First-principles data

According to QSGW with the vertex, orpiment (As₂S₃) in P2₁/c, No. 14 has a quasiparticle band gap from QSGW including vertex corrections of 3.14 eV and an E_g^dir (QSGW + vertex) of 3.35 eV. Measurements on it find a band gap of 2.7 eV (monoclinic alpha (orpiment), optical absorption). Measurements on As2S3 (phase not stated) find a smallest direct gap of 2.9 eV (single crystal, optical absorption and reflectivity). At the QSGW with the vertex level, pyrochlore Nb₂Hg₂O₇ shows a quasiparticle band gap from QSGW including vertex corrections of 2.79 eV and an E_g^dir (QSGW + vertex) of 3.43 eV. In experiments on it, the band gap is 1.8 eV. According to QSGW with the vertex, chalcopyrite SnZnAs₂ in I4̄2d, No. 122 has a quasiparticle band gap from QSGW including vertex corrections of 0.85 eV and an E_g^dir (QSGW + vertex) of 0.85 eV. Experiment gives it a band gap of 0.73 eV (chalcopyrite, at Γ) and a band gap of 0.59 eV (single crystal). At the QSGW with the vertex level, YVO4 in I41/amd shows a quasiparticle band gap from QSGW including vertex corrections of 5.65 eV and an E_g^dir (QSGW + vertex) of 5.65 eV. In the lab, it shows a band gap of 3.5 eV (host of activated phosphor) and a band gap of 3.7 eV (phosphor host, Eu activated). At the QSGW with the vertex level, Mg4ZnO5 in C2/m shows a quasiparticle band gap from QSGW including vertex corrections of 7.39 eV and an E_g^dir (QSGW + vertex) of 7.90 eV. At the QSGW with the vertex level, chalcopyrite CdSiAs₂ shows a quasiparticle band gap from QSGW including vertex corrections of 1.53 eV and an E_g^dir (QSGW + vertex) of 1.53 eV. Measurements on it find a band gap of 1.6 eV and a band gap of 1.55 eV (chalcopyrite, 298 K, direct). At the QSGW with the vertex level, GaCdSbTe in R3m, No. 160 shows a quasiparticle band gap from QSGW including vertex corrections of 0.85 eV and an E_g^dir (QSGW + vertex) of 0.85 eV. According to QSGW with the vertex, Cs2ZrCl6 in Fm-3m has a quasiparticle band gap from QSGW including vertex corrections of 6.87 eV and an E_g^dir (QSGW + vertex) of 6.89 eV. Experimentally, Cs2ZrCl6 (Fm-3m) has an optical gap of 4.77 eV (nanostructure, UV-visible absorption onset).